Simulation summary

Task: estimate the LDA result for vacancy-ordered double perovskite cesium hexaiodotellurate (under 0.5 GPa pressure) (remark: without LO-TO splitting).
Answer: highest optical phonon frequency at Γ 173 cm^-1

Q: What does PBEsol give for beta-cristobalite silicon dioxide (I-42d, tetragonal) (under 8 GPa pressure) (remark: without LO-TO splitting)?
A: The highest optical phonon frequency at Γ is 1043 cm^-1.
When SiO2 (P42/mnm) at ambient pressure is measured, the highest zone-centre phonon is 966.2 cm⁻¹ (Raman).

Task: estimate the PBEsol result for SSeZn2 (P-4m2, tetragonal) ((001) biaxial strain, ε = +1.5%) (remark: without LO-TO splitting).
Answer: highest optical phonon frequency at Γ 282 cm^-1

Q: What does PBEsol give for K4BeP2 (R-3m) (remark: without LO-TO splitting)?
A: The highest optical phonon frequency at Γ is 859 cm^-1.